DFT results

DFT (r2SCAN) gives NiZrSe2 (space group P3m1) a volume per atom of 22.8 Å³ per atom.

r2SCAN+rVV10 predicts that Ge2 Se1 Te1 (space group P2_1/m, #11) has a volume per atom of 26.1 Å³ per atom.

r2SCAN+rVV10 predicts that K1 P1 Sn1 (space group P3m1, #156) has a volume per atom of 29.2 Å³ per atom.

DFT (r2SCAN) gives Bi2 O9 Pb1 Ta2 (space group Fmm2, #42) a volume per atom of 14.1 Å³ per atom.

DFT (r2SCAN) gives Al1 Li5 Mg1 Sn1 (space group R3m, #160) a volume per atom of 18.0 Å³ per atom.

DFT (LDA) predicts that Br3 Cs1 Mg1 (space group P6_3/mmc, #194) has a volume per atom of 29.6 Å³ per atom.

DFT (r2SCAN) gives Au2 P2 Sb1 (space group C2/m, #12) a volume per atom of 21.5 Å³ per atom.

HSE06+D3 gives Li1 Na1 S1 (space group P4/nmm, #129) a volume per atom of 16.0 Å³ per atom.

DFT (r2SCAN) gives Hf2 Lu1 Rh2 Sb3 (space group P3m1, #156) a volume per atom of 22.6 Å³ per atom.

DFT (PBE) predicts that Ag3 Na3 Sb2 (space group R-3m, #166) has a volume per atom of 26.5 Å³ per atom.

DFT (r2SCAN) predicts that Ba3 Ce2 O7 (space group Cmc2_1, #36) has a volume per atom of 18.2 Å³ per atom.

r2SCAN+D4 gives AlGeTe3 (space group R-3) a volume per atom of 29.8 Å³ per atom.

DFT (PBEsol) predicts that rutile-type RuO2 has a volume per atom of 10.3 Å³ per atom. Measurements on it find a volume of 10.46 Å³/atom (diffraction).

DFT (r2SCAN) gives Cl1 La1 O2 Pb1 (space group C2/m, #12) a volume per atom of 21.2 Å³ per atom.

DFT (r2SCAN) gives I1 N1 Zn2 (space group I-42d, #122) a volume per atom of 19.6 Å³ per atom.

r2SCAN+rVV10 gives Al1 C1 Sc1 Ti2 (space group P4/mbm, #127) a volume per atom of 15.5 Å³ per atom.